Lu$_{2}$Si$_{2}$O$_{7}$ (Fd$\bar{3}$m) was studied in r2SCAN, where its modulus of rigidity (G) equals 152 GPa and its Young's modulus of elasticity equals 381 GPa. In experiments on Lu2Si2O7 (beta (type C), C2/m), the Young's modulus is 198 GPa (ceramic, 300 K, nanoindentation).
Within r2SCAN, Ir$_{7}$Be$_{4}$Si$_{3}$ (R$\bar{3}$m) is found to have a modulus of rigidity (G) of 146 GPa and a Young's modulus of elasticity of 376 GPa.
Within r2SCAN, Zr$_{5}$Cd$_{4}$SnB$_{8}$ (R3m) is found to have a modulus of rigidity (G) of 87 GPa and a Young's modulus of elasticity of 213 GPa.
PtZr$_{2}$N$_{2}$ (P$\bar{3}$m1) was studied in r2SCAN, where its modulus of rigidity (G) equals 57 GPa and its Young's modulus of elasticity equals 154 GPa.
monoclinic wolframite-type CuWO$_{4}$ was studied in r²SCAN+U, where its modulus of rigidity (G) equals 59 GPa and its Young's modulus of elasticity equals 156 GPa.
CdS2 (Pbca) was studied in r²SCAN+rVV10, where its modulus of rigidity (G) equals 25 GPa and its Young's modulus of elasticity equals 66 GPa.
Within r2SCAN, Ba$_{3}$AgCrN$_{3}$ (P6$_{3}$/m) is found to have a modulus of rigidity (G) of 8 GPa and a Young's modulus of elasticity of 22 GPa.
Within r2SCAN, SrTh$_{2}$Zr$_{6}$N$_{9}$ (C2/m) is found to have a modulus of rigidity (G) of 138 GPa and a Young's modulus of elasticity of 342 GPa.
Within r²SCAN+rVV10, ordered Hg$_{0.125}$Zn$_{0.875}$S (P3m1) is found to have a modulus of rigidity (G) of 31 GPa and a Young's modulus of elasticity of 82 GPa.
K$_{2}$MgI$_{2}$Br$_{2}$ (I4/mmm) was studied in r2SCAN, where its modulus of rigidity (G) equals 9 GPa and its Young's modulus of elasticity equals 23 GPa.
Within r²SCAN+rVV10, YBi$_{2}$O$_{6}$ (I4/mmm) is found to have a modulus of rigidity (G) of 40 GPa and a Young's modulus of elasticity of 110 GPa.
Within r2SCAN, Zr$_{3}$Si$_{4}$Se (I$\bar{4}$m2) is found to have a modulus of rigidity (G) of 90 GPa and a Young's modulus of elasticity of 218 GPa.